Simulation summary

Formula  Symmetry  System  Method  Calculated band gap [eV]  lab value
Sr2ZrHfO6  P4mm  -  HSE06@PBE  5.39  -
CdPbO2  P4mm, tetragonal  -  TPSS  1.48  -
zinc-blende GaSb  F-43m  -  PBE0  0.92  band gap = 0.7 eV (ZnS type, 298 K)
shandite-type Pd3Pb2Se2  -  -  AM05  0.00  -
NaTaO3  R-3  -  GGA-PBE  4.71  NaTaO3 (phase not stated): band gap = 4.0 eV (powder, NiO-loaded photocatalyst)
β′-AuZn  -  under biaxial strain of -1% in the (001) plane  AM05  0.00  unstrained AuZn (CsCl type, Pm-3m): band gap = 0 eV (a metal, no gap)
ordered Ga0.75In0.25N  P3m1, trigonal  -  PBE0@PBE  2.47  Ga0.75In0.25N (alloy, wurtzite, P63mc): band gap = 2.71 eV (film, spectroscopic ellipsometry)
ZnHg5S6  Pm, monoclinic  cell parameters taken from CdHg5S6  GGA-PBE  0.00  -